- Zr3VIn2C2 (space group P3m1): DFT (PBEsol) (remark: without LO-TO splitting) highest phonon wavenumber at q = 0 (without LO–TO splitting) 607 1/cm
- Mg3CaO4 (space group Cmmm): PBEsol+D3(BJ) V/N 10.2 Å^3/atom
- W4S3Se5 (space group P3m1), +1.2% biaxial strain in the (0001) plane: GFN1-xTB (tight binding) (remark: doubtful: it relaxed to a cell whose proportions differ from the given one's by over 8%) strain-induced change in total energy 3.419 meV atom⁻¹, mean in-plane stress σ∥ (positive = tensile) 2.485 GPa
- Mo2Cr3Fe (space group R-3m), at 12 GPa: hybrid DFT (HSE06) softest optical mode frequency at q = 0 (negative if unstable) 127.8 1/cm
- HfRh4Zn2Si (space group P4/mmm): DFT (r2SCAN) mass density 11.17 g cm⁻³, average distance from each atom to its closest neighbor 2.589 Å, a 4.190 Å, lattice parameter c 6.340 Å, mean bond length between the Si site and its 8 nearest neighbours 2.548 Å
- 1T-TiSe2 (space group P-3m1): r2SCAN+rVV10 mass density 5.173 g cm⁻³, average distance from each atom to its closest neighbor 2.549 Å, a 3.542 Å, lattice parameter c 6.079 Å, mean bond length between the Ti site and its 6 nearest neighbours 2.549 Å [measured: density = 5.26 g/cm³ (hexagonal), a = 3.535, c = 6.004 Å (octahedral)]
- TaPd2Pt (space group P4/mmm): DFT-LDA softest optical mode frequency at q = 0 (negative if unstable) 111.9 1/cm
- 2H β-GaSe, -1.5% uniaxial deformation along [1-100]: rVV10 V/N 25.5 Å^3/atom [measured: unstrained GaSe (P63/mmc): volume = 24.24 Å³/atom (diffraction)]
- CrMn2Ga (space group Fm-3m), under biaxial strain of +1.2% in the (001) plane: DFT (r2SCAN) (remark: doubtful: the run may have ended in a false, metastable or unconverged electronic or spin state) softest optical mode frequency at q = 0 (negative if unstable) 156.5 1/cm
- Mg3HgO4 (space group Cmmm): SevenNet-l3i5 (machine-learned potential) ΔEf -1.93 eV atom⁻¹
- MnFe2Pb3 (space group Cmmm): DFT (PBEsol) (remark: without LO-TO splitting) highest phonon wavenumber at q = 0 (without LO–TO splitting) 235 1/cm
- NbW (space group P4/nmm): PBEsol+DMFT largest persistent d-electron local moment in the paramagnet 0.055 μB, largest instantaneous d-shell moment m_inst 1.720 μB, QP mass enhancement 1.049
- MoTi3N4 (space group Pmmm): GFN1-xTB (tight binding) (remark: without LO-TO splitting) highest phonon wavenumber at q = 0 (without LO–TO splitting) 402 1/cm
- TiIr (space group Cmcm): LDA+SOC DOS near EF (about ±0.2 eV) 0.900 states/eV per atom
- CoPd3 (space group I4/mmm): hybrid DFT (HSE06) softest optical mode frequency at q = 0 (negative if unstable) 102.6 1/cm
- Ag2Ga2S3Te (space group C2), +3% biaxial (001) strain at constant perpendicular cell length: PBEsol+D3(BJ) theoretical lowest direct band-gap energy E_dir 0.575 eV